Calculated properties

crystal & symmetry & method & calculated bandgap energy [eV] & expt. \\
\hline
MgSrGe & Pnma, No. 62 & HSE & 0.36 & - \\
HgRbF$_{3}$ & P2$_{1}$, No. 4 & r²SCAN & 2.89 & - \\
BiNbO4 & Pnna & r²SCAN & 3.47 & optical gap = 3.08 eV (at an unstated temperature, by diffuse reflectance, on a polycrystal) \\
Cs$_{2}$O & P$\bar{3}$1m, No. 162 & HSE & 1.48 & Cs2O (R-3m): band gap = 2.0 eV (approximate) \\
TlAs & R$\bar{3}$m, No. 166 & r²SCAN & 0.00 & - \\
NO$_{2}$H$_{4}$F$_{5}$ & C2, No. 5 & HSE & 5.59 & - \\
GaTlS$_{2}$ & C2/c, No. 15 & HSE & 2.55 & GaTlS2 (monoclinic layered, C2/c): band gap = 2.55 eV (10 K) \\
α-GaLiO$_{2}$ & - & r²SCAN & 4.88 & GaLiO2 (orthorhombic, Pna21): band gap = 5.6 eV \\
Cr$_{3}$AlN$_{4}$ & Pm$\bar{3}$m, No. 221 & HSE & 2.04 & - \\
HgMg$_{4}$O$_{5}$ & P3m1, No. 156 & HSE & 2.47 & - \\
BiSb3O6 & P1 & DD-RSH-CAM with spin-orbit coupling & 3.92 & - \\
AlCuTe$_{2}$ & I$\bar{4}$2d, No. 122 & DD-r²SCANH with spin-orbit coupling & 2.16 & band gap = 2.06 eV \\
SnNiBaNa & Cmcm, No. 63 & r²SCAN & 0.00 & - \\
CuBa$_{2}$LiP$_{2}$ & Pnma, No. 62 & HSE & 0.92 & - \\
NaMnBi & P63mc & r²SCAN+rVV10 & 0.65 & - \\
Mn$_{2}$CaAs$_{2}$ & P$\bar{3}$m1, No. 164 & HSE & 0.96 & - \\
Zr$_{2}$La$_{2}$O$_{7}$ & Fd$\bar{3}$m, No. 227 & HSE & 5.60 & - \\
Cd$_{2}$KAs$_{2}$ & I4/mmm, No. 139 & GGA-PBEsol & 0.00 & - \\
orthorhombic GeS & Pnma, No. 62 & HSE & 1.70 & band gap = 1.69 eV (orthorhombic layered, 80 K, optical absorption) \\
Cu$_{4}$LiBr$_{5}$ & Imm2, No. 44 & HSE & 2.55 & - \\
TlI & P6$_{3}$/mmc, No. 194 & HSE & 2.39 & TlI (Cmcm): band gap = 2.79 eV \\
CaPdBr6 & R-3 & rev-vdW-DF2 & 0.67 & - \\
HgNaP & P6$_{3}$/mmc, No. 194 & HSE & 0.00 & - \\
ZnSrNa$_{2}$Sb$_{2}$ & P2$_{1}$/m, No. 11 & r²SCAN & 0.31 & - \\